Formula  Symmetry  System  observed  Functional  Remark  Result
Mg2AgAlTe4  I-42m  -  -  PET-OMAD-S (machine-learned potential)  -  ΔHf -0.5 eV/atom
BeAlB  F-43m  -  -  r2SCAN+SOC  -  N(E) within ~0.2 eV of EF 0.017 states/eV per atom
CH4 (methane)  I-43m  external pressure of 2 GPa  -  vdW-DF3-opt2  doubtful: the pseudopotential, basis or grid may have caused an error  atomic volume 7 Å³ per atom
Ti2Se  P63/mmc  on the lattice of Ti2Te  -  DFT (r2SCAN)  -  average nearest-neighbor distance 2.719 angstrom; ⟨d⟩ from the Se site to its 6 NNs 2.719 angstrom
Ti2WAl5  Pmmm  -  -  MACE-MPA-0 (machine-learned potential)  without LO-TO splitting  highest Γ-point phonon frequency 326 1/cm
La2ZrTaGe2  Immm  -  -  DFT (PBEsol)  without LO-TO splitting  highest Γ-point phonon frequency 208 1/cm
ordered TiS1.5Te0.5  P3m1  -  -  r2SCAN+rVV10  -  ΔHf -1.4 eV/atom
K2AcLaTe4  P2/m  -  -  MACE-MPA-0 (machine-learned potential)  -  ΔHf -1.5 eV/atom
Fe2Co3Ni  C2/m  -  -  PET-OMat-S (machine-learned potential)  -  ΔHf 0.0 eV/atom
kesterite Cu2ZnGeTe4  -  uniaxial strain ∥ [100]: +2%, transverse dimensions constant  -  hybrid DFT (HSE06)  -  calculated Eg 0.5 eV
La2O2Se (lanthanum oxyselenide)  I4/mmm  (001) in-plane biaxial strain of -1%  -  DFT (PBEsol)  -  calculated smallest direct gap 2.494 eV
WPt5  P-62m  external pressure of 1.5 GPa  -  DFT (r2SCAN)  -  volumetric change -0.507 %
fergusonite lanthanum niobate  -  (001) in-plane biaxial strain of +1.2%  LaNbO4 (C2/c): optical gap = 4.35 eV (from a fit that allows for excitons, at an unstated temperature, by diffuse reflectance, on a powder)  DD-PBE0  -  calculated smallest direct gap 6.157 eV
VW2C2N  Amm2  on the lattice of NbW2C2N  -  DFT (r2SCAN)  doubtful  electron-phonon coupling parameter 0.089; electron mean free path (EMFP) at 300 K 24.91 nm
AsP3  P-3m1  -  -  r2SCAN+D3(BJ)  -  mass density 3.137 g cm⁻³; average nearest-neighbor distance 2.273 angstrom; cell parameter a 6.692 angstrom; lattice parameter c 4.582 angstrom; mean interatomic distance between phosphorus and its 3 nearest neighbouring atoms 2.284 angstrom; mean interatomic distance between arsenic and its 3 nearest neighbouring atoms 2.375 angstrom
hexagonal barium bromide  -  -  BaBr2 (Pnma): volume = 33.90 Å³/atom (diffraction)  MACE-MPA-0+D3(BJ) (machine-learned potential)  -  atomic volume 34 Å³ per atom